Crystal; Symmetry; Case; Method; Result; measured
BaSiN2; I-42d; +2.4% biaxial strain parallel to (110), zero out-of-plane strain; HSE06 hybrid DFT; "theoretical minimum direct energy gap 3.616 eV; strain energy 15.01 meV/atom; mean in-plane stress σ∥ (positive = tensile) 6.656 GPa"; unstrained BaSiN2 (Cmce): optical gap = 4.1 eV (roughly, at an unstated temperature)
LaLi5F8; I-4m2; -; HSE06 hybrid DFT; formation energy from the elements -3.33 eV/atom; -
ZnAl2GeN4; I-42m; -; N12; mean atomic volume 10.6 Å³ per atom; -
Ta5Fe; P4/mmm; under biaxial strain of -2.4% in the (100) plane; DFT-LDA; "N(E) within ~0.2 eV of EF 0.891 states/eV per atom; electron spin polarization in an energy window around EF 1.41 %; highest spin moment of any atom 0.259 μ_B"; -